Lattice constant c: theory against experiment

reidite-type HfSiO4
- lab: 10.433 Å (scheelite type)
- calculated, GGA-PBE: 10.52 Å
- calculated, r²SCAN: 10.46 Å
- calculated, GGA-PBEsol: 10.41 Å

CaNi2Zn3 (P6/mmm)
- lab: 4.066 Å (single crystal, 298 K, single-crystal X-ray diffraction)
- calculated, r²SCAN: 4.001 Å
- calculated, GGA-PBE: 4.053 Å

GdNi3Al9 (R32)
- lab: 27.478 Å (diffraction)
- calculated, PBE+U: 27.51 Å

θ-CuAl2
- lab: 4.872 Å (CuAl2 type (tI12))
- lab: 4.894 Å (θ, tetragonal)
- lab: 4.864 Å (stable tetragonal)
- lab: 4.878 Å (tetragonal)
- calculated, HSE: 4.764 Å
- calculated, PBE0: 4.763 Å
- calculated, LDA: 4.781 Å

GdAu4Al8Si (I4/mmm)
- lab: 28.627 Å (X-ray diffraction)
- calculated, PBE+U: 28.94 Å

Zr9Pd11 (I4/m)
- lab: 6.94 Å
- calculated, r²SCAN: 6.817 Å

UGeTe (I4/mmm)
- lab: 17.599 Å (UGeTe type, X-ray powder diffraction)
- calculated, GGA-PBEsol: 16.86 Å

Dy2CoGa8 (P4/mmm)
- lab: 10.99 Å (Ho2CoGa8 type)
- calculated, GGA-PBE: 11.13 Å